Crystal, Symmetry, Case, Method, Remark, Atomic volume [Å³/atom], measured
CaYSe2, R-3m, -, DFT (LDA), -, 23.2, -
La2Ni2SnSiAs2, P4mm, -, AM05, -, 20.8, -
B2 MnPd, Pm-3m, -, DFT-r2SCAN, not the ground state, 15.1, volume = 15.63 Å³/atom (diffraction)
YRh2Al2, I4/mmm, -, DFT-r2SCAN, -, 17.7, -
LaGaB2O6, R-3, -, DFT-r2SCAN, -, 11.0, -
Ga2Al5P7, R3m, uniaxial strain ∥ [11-20]: -2%, SevenNet-l3i5+D3(BJ) (machine-learned potential), -, 20.0, -
double perovskite strontium aluminum niobate, -, ε_biax = +0.75% in the (111) plane, DFT-HSE06, -, 11.9, -
InGa5P2As4, Pm, -, DFT-HSE06, -, 22.9, -